DFT results

Task: estimate the GGA-PBEsol result for barium sulfide in P6<sub>3</sub>/mmc (relaxed from the NiAs structure type).
Answer: lowest optical phonon at the zone centre (negative if imaginary) 49.43 cm⁻¹, mean electronic relative permittivity 5.025, long-wavelength refractive index (mean over directions) 2.242 and birefringence (extraordinary less ordinary index) 0.037
Experimentally, BaS (Fm-3m) has a refractive index of 2.155 (at 589 nm). Experimentally, BaS (rock-salt, Fm-3m) has an electronic permittivity of 4.5.

Q: What does PBE+U give for Ag2NiF5 in C2/c?
A: The lattice constant a is 11.30 Å, the lattice constant b is 5.475 Å, the lattice constant c is 7.529 Å and the β of the conventional cell is 109.5 °.

Task: estimate the RPBE result for Ta2W3 in Fmmm (+1% uniaxial strain along [100]).
Answer: density of states within about 0.2 eV of the Fermi level 0.580 states/eV per atom

Q: What does PET-OMat-S (machine-learned potential) give for CuPt-ordered InP<sub>0.5</sub>As<sub>0.5</sub> in R3m?
A: The volume is 28.0 Å³/atom.

Q: What does MEAM (force field) give for Mn3Co2Ni in P4/mmm?
A: The lowest optical phonon at the zone centre (negative if imaginary) is 127.9 cm⁻¹.

Task: estimate the GGA-PBEsol result for LiAg6Cd in P4/mmm.
Answer: density 9.559 g/cm³ and lattice constant a 4.058 Å

Task: estimate the HSE06@PBE result for H<sub>3</sub>TeCCl<sub>3</sub> in P2<sub>1</sub>/c (ε = +2% along [010], all other strain components zero).
Answer: theoretical smallest direct gap 4.133 eV

Q: What does PET-OMat-S (machine-learned potential) give for FeCoPtNi in Pmmm?
A: The shear modulus (Hill average) is 96.43 GPa and the Young's modulus (Hill average) is 245.1 GPa.

Task: estimate the DFT-LDA result for orthorhombic tin selenide in Pnma (under biaxial strain of +2.4% in the (100) plane, other dimensions fixed).
Answer: hole mass (harmonic mean over directions) 0.268 m_e, energy relative to the unstrained cell 8.792 meV/atom and mean in-plane stress, positive in tension 2.125 GPa
In experiments on unstrained SnSe (Pnma), the hole mass is 0.35 m_e (photoemission).

Task: estimate the HSE06@PBE result for an isolated sheet of Bi<sub>3</sub>SbS<sub>3</sub>Te<sub>3</sub> (under an in-plane biaxial strain of -2%) (remark: doubtful).
Answer: electron affinity 4.41 eV

Q: What does GGA-PBE give for TiO2 in P3121?
A: The formation energy is -3.00 eV/atom.
As measured, TiO2 (phase not stated) has a formation enthalpy of -945.4 kJ/mol, or -3.266 eV/atom.

Q: What does LAK give for BaSrTiRuO<sub>6</sub> in P4mm ((110) biaxial strain, ε = -2.25%)?
A: The theoretical band gap is 0.00 eV.